ordered Ga0.5In0.5N (R-3m, rhombohedral), biaxial ε∥ = -2.4%, (0001) plane by PBEsol -> volume per atom 10.6 Å3/atom
CsLiCrO4 (F-43m, cubic), biaxial ε∥ = -1.5%, (111) plane by PBE -> volume per atom 19.5 Å3/atom
ZrTi2S6, sheet by r2SCAN+rVV10 -> IP 6.20 eV
RhPtCo3Al10 (Pm) by PET-OMAD-S (machine-learned potential) -> volume per atom 15.5 Å3/atom
RuAl2 (I4/mmm, tetragonal), biaxial ε∥ = +1%, (001) plane by PBEsol -> ε⊥ (normal to the (001) plane) -0.771 %
GaBAsBi (R3m, rhombohedral) by rev-vdW-DF2 -> volume per atom 21.2 Å3/atom
PbLaScO4 (I4mm, tetragonal) by PBE -> hole effective mass (harmonic mean over directions) 0.880 m_e
InGa2AlO6 (R3, rhombohedral), R3 chemical order, 54% hetero-pairs by PBE -> volume per atom 10.4 Å3/atom
CoGe3 (P42/mnm, tetragonal) by SevenNet-l3i5 (machine-learned potential) -> formation energy from the elements -0.04 eV/atom
ordered Ge0.25Si0.75 (P21/m, monoclinic) by HSE03 -> theoretical band gap 0.72 eV
sphalerite ZnTe, -3% strain applied along the [110] axis by PBE -> strain energy per atom 5.273 meV atom⁻¹, σ (uniaxial, tension positive) -1.936 GPa
ordered Sn0.5Ge0.5 (I-4m2, tetragonal) by LDA -> unit-cell edge length a 5.421 angstrom, c-axis lattice parameter 2.997 angstrom, mass density 7.215 g cm⁻³, mean nearest-neighbor separation 2.812 angstrom, min. NN distance for Sn 2.812 angstrom
MnFe (P4/mmm, tetragonal), +0.8% strain applied along the [001] axis by r2SCAN (remark: doubtful) -> volume per atom 10.2 Å3/atom
CdZnF4 (Cmmm) by PET-MAD-S 1.6 (machine-learned potential) -> formation energy from the elements -2.53 eV/atom
TaCu (Pm-3m), started as P4/mmm by MS2 (remark: doubtful: it includes the strain energy of another functional's geometry) -> energy per atom referenced to the CuPt-type structure -113.3 meV atom⁻¹
15R-ZnS (R3m), +1% uniaxial strain along [1-100] by PBE -> volume per atom 20.3 Å3/atom; vs measured: unstrained ZnS (15-layer polytype, R3m): volume 19.85 Å³/atom (diffraction)
zinc-blende HfC (F-43m, cubic) by PBE -> Poisson's ratio νH in the Hill approximation 0.406; vs measured: HfC (Fm-3m): Poisson's ratio 0.18 (298 K)
Cs2NaCoF6 (Fm-3m, cubic), -0.5% strain applied along the [111] axis by PBE -> theoretical band gap 0.00 eV
RbMg2AsSe (I-4m2, tetragonal), biaxial ε∥ = -0.5%, (001) plane by PBEsol+D3 -> theoretical direct gap Eg,dir 0.791 eV
Mo6Co4Ni2C (Fd-3m, cubic) by PBE -> unit-cell edge length a 10.86 angstrom
B1 CdO by PBE+U -> bulk elastic modulus 140 GPa; vs measured: bulk modulus 148 GPa (monteponite, isothermal)
wurtzite GaP (P63mc), -2.4% uniaxial strain along [0001] by PBEsol (remark: without LO-TO splitting) -> maximum zone-center phonon frequency (no LO-TO splitting) 383 1/cm; vs measured: unstrained GaP (zinc blende, F-43m): highest zone-centre phonon 367.3 cm⁻¹ (300 K, Raman scattering)
PbC2O4 (P-1), +1% biaxial strain in the (001) plane, other dimensions held by rev-vdW-DF2 -> theoretical band gap 2.73 eV
VSnS4, 2D form, uniaxial strain of -1% in the sheet plane, transverse to the shortest primitive vector by PBE -> WF 5.91 eV
Ge2Ga2Te5 (P-3m1, trigonal), biaxial ε∥ = +1.5%, (0001) plane by rev-vdW-DF2 -> volume per atom 27.5 Å3/atom
AgCo4InS8 (F-43m, cubic), pressure: 4 GPa by PBE -> unit-cell edge length a 9.730 angstrom, mass density 5.155 g cm⁻³, mean nearest-neighbor separation 2.275 angstrom, average Ag-site bond length (4 nearest neighbors) 2.436 angstrom
D03 Fe3Ga by PBE -> D(E) averaged from about 0.2 eV below to about 0.2 eV above EF 0.942 states/eV per atom, average Fermi velocity 2.521 10⁵ m/s, DOS spin polarization near EF -45.26 %, single-crystal elastic constant C11 154.2 GPa, single-crystal elastic constant C12 156.2 GPa, single-crystal elastic constant C44 127.9 GPa
NaScF4 (R-3m, rhombohedral) by HSE06 -> theoretical band gap 8.65 eV
L10 FePd (P4/mmm, tetragonal) by PBEsol -> unit-cell edge length a 2.670 angstrom, c-axis lattice parameter 3.720 angstrom, mass density 10.16 g cm⁻³, mean nearest-neighbor separation 2.650 angstrom; vs measured: a = 2.73, c = 3.73 Å (L1_0, small primitive tetragonal cell)
CoCl2, 2D form, uniaxially strained by +1.5% along a shortest lattice vector by r2SCAN -> IP 6.97 eV
wurtzite MgTe, biaxial ε∥ = +2.4%, (11-20) plane by LDA -> volume per atom 33.9 Å3/atom; vs measured: unstrained MgTe (P63mc): volume 32.42 Å³/atom (diffraction)
Mo2S3Se (P-3m1) by PBE+D3(BJ) -> volume per atom 17.8 Å3/atom